Computed values

We ran DFT-r2SCAN on galena (PbS) [Fm-3m] and found that its computed band gap Eg is 0.55 eV. In experiments on it, the band gap is 0.4 eV (298 K).

When a (11-20) slab of trigonal SrGaSiH [P3m1] (4.2 Å film) is calculated with rSCAN, the computed band gap Eg is 0.80 eV.

We ran DFT-PBE on rhombohedral LuAlO3 [R3c] and found that its computed band gap Eg is 5.18 eV.

When 2H-WS2 is calculated with LDA (VWN), the computed band gap Eg is 0.92 eV. When it is measured, the band gap is 1.4 eV (bulk, indirect).

We ran RPBE on a slab model of the (100) surface of Fe2Co5 (about 8 Å thick ({310} on the underlying cubic axes), with Ti for the outermost Fe) (remark: doubtful) and found that its computed band gap Eg is 0.00 eV.

When a (010) slab of monoclinic SiO2 [Cc] (4.4 Å film) is calculated with HSE06@PBE, the computed band gap Eg is 7.40 eV. In the lab, bulk SiO2 (phase not stated) shows a band gap of 9.0 eV (300 K).

When rhombohedral Sr2LaRuO6 [R-3] is calculated with HSE06@PBE, the computed band gap Eg is 2.26 eV.

We ran DFT-PBE on rutile TiO2 [P4_2/mnm] and found that its computed band gap Eg is 1.91 eV. In the lab, it shows a band gap of 3.0 eV (rutile, direct).

When a slab model of the (110) surface of Cs2PtBr6 (about 8 Å thick (on the ordered crystal's own axes), with I for the outermost Br) is calculated with TPSS, the computed band gap Eg is 1.14 eV.

When tetragonal CsKSn4Cl10 [I422] is calculated with DFT-HSE06, the computed band gap Eg is 3.87 eV.

We ran DFT-PBEsol on a slab model of the (110) surface of GaAs (about 8 Å thick, with N for the outermost As) (remark: doubtful: the gap is so narrow that the bands may be crossed or inverted) and found that its computed band gap Eg is 0.02 eV.

We ran DFT-PBE on a two-dimensional crystal of Ga2TeSe and found that its computed band gap Eg is 1.44 eV.

We ran DFT-PBEsol on monoclinic InBN2 [Cm] and found that its computed band gap Eg is 0.15 eV.

When a two-dimensional crystal of hexagonal BiVC2 [P6_3mc] (2 layers) is calculated with PBE+D3(BJ), the computed band gap Eg is 0.00 eV.

We ran HSE06@PBE on a (110) slab of cubic AlP (5.8 Å film) and found that its computed band gap Eg is 1.12 eV. In experiments on bulk AlP (sphalerite, F-43m), the band gap is 2.5 eV (298 K).

We ran PBE+D3 on a two-dimensional crystal of trigonal InGaSSe [P3m1] (4 layers) and found that its computed band gap Eg is 0.80 eV.

We ran DFT-r2SCAN on tetragonal LaYB4C4 [P4/m] and found that its computed band gap Eg is 0.00 eV.

When monoclinic Pb2Sn2S2TeSe [Pm] is calculated with DFT-HSE06 (remark: doubtful: the step to a band edge, which was taken from another method's bands, may not hold here), the computed band gap Eg is 0.00 eV.

We ran HSE06@PBE on a two-dimensional crystal of 1T-SnSSe (5 layers) and found that its computed band gap Eg is 0.88 eV. When SnSSe (alloy, P-3m1) is measured, the band gap is 1.59 eV (nanostructure, diffuse reflectance).

When trigonal Bi3YLu2O9 [P31m] is calculated with SCAN, the computed band gap Eg is 2.37 eV.

When a (100) slab of tetragonal SrRu2As2 [I4/mmm] (6.2 Å film) is calculated with DFT-r2SCAN, the computed band gap Eg is 0.00 eV. In experiments on bulk SrRu2As2 (I4/mmm), the band gap is 0 eV (a metal, no gap).

We ran HSE03 on BiSb3S2Te4 [Cm] and found that its computed band gap Eg is 0.27 eV.

We ran HSE06@PBE on a (001) slab of monoclinic CsSbO2 [C2/c] (4.7 Å film) and found that its computed band gap Eg is 3.60 eV.

We ran DFT-r2SCAN on hexagonal TiS [P-6m2] and found that its computed band gap Eg is 0.00 eV.